Simulation summary

Task: estimate the r²SCAN result for ZrTiV3Ni [R3m].
Answer: V/N 15 Å³/atom

Q: What does LDA (VWN) give for Y2Au6Al [C2/m]?
A: The density of electronic states g(E) within roughly 0.2 eV on either side of the Fermi level is 0.387 states/eV per atom.

Q: What does EAM (force field) give for Fe4Pt5Ni [P4/mmm]?
A: The lowest zone-centre optic mode frequency (negative when imaginary) is 41.08 1/cm.

Q: What does vdW-DF3-opt2 give for SrCd2N2 [P-3m1]?
A: The lowest zone-centre optic mode frequency (negative when imaginary) is 101.8 1/cm.

Task: estimate the r²SCAN result for Mg2Ni [I4/mcm].
Answer: V/N 17 Å³/atom
Experiment gives Mg2Ni (P6222) a volume of 17.25 Å³/atom (diffraction).

Task: estimate the r²SCAN result for SrCo3 [R-3m] (at the lattice parameters of SrCu3).
Answer: calculated electronic band gap 0.0 eV

Q: What does r²SCANh give for C6H5FN2 [P-1]?
A: The calculated electronic band gap is 4.5 eV.

Q: What does r²SCAN give for Ag2Al2S3Te [C2] (under uniaxial strain of -0.8% in the [001] direction)?
A: The strain energy Es is 0.185 meV atom⁻¹ and the uniaxial normal stress (compression negative) is -0.311 GPa.

Q: What does HSE06 give for TiAuAg [I4mm]?
A: The density of electronic states g(E) within roughly 0.2 eV on either side of the Fermi level is 0.330 states/eV per atom, the spin polarization near the Fermi level is 30.63 % and the maximum site-projected spin moment is 0.743 μB.

Task: estimate the HSE06+D3 result for HfZrPdS6 [P1].
Answer: unit-cell parameter a 3.425 Å, unit-cell edge length b 6.013 Å, c-axis length 9.887 Å, crystallographic density Dx 4.988 g/cm^3, ⟨dNN⟩ 2.317 Å and shortest Pd nearest-neighbour distance 2.323 Å

Q: What does PBEsol give for LiLa2AuO2Te2 [P-4m2]?
A: The bulk modulus B is 68 GPa.

Task: estimate the r²SCAN result for β-silver gallium oxide (biaxially strained by +1% in the (100) plane) (remark: doubtful).
Answer: hole effective mass mh* harmonically averaged over directions 5.076 mₑ

Task: estimate the HSE06 result for K2NiF4-type Sr2CrO4 (up-up-down spin configuration) (remark: doubtful: it includes the strain energy of another functional's geometry).
Answer: relative energy (ferromagnetic start = 0) -20.40 meV per Cr atom

Q: What does r²SCAN give for orthorhombic palladium monogermanide?
A: The V/N is 16 Å³/atom.
When it is measured, the volume is 15.75 Å³/atom (diffraction).

Task: estimate the PBEsol result for Sr3Ga2As4 [C2/m].
Answer: V/N 26 Å³/atom

Task: estimate the MACE-MPA-0+D3(BJ) (machine-learned potential) result for Mg2In2S3Te2 [P-3m1].
Answer: V/N 26 Å³/atom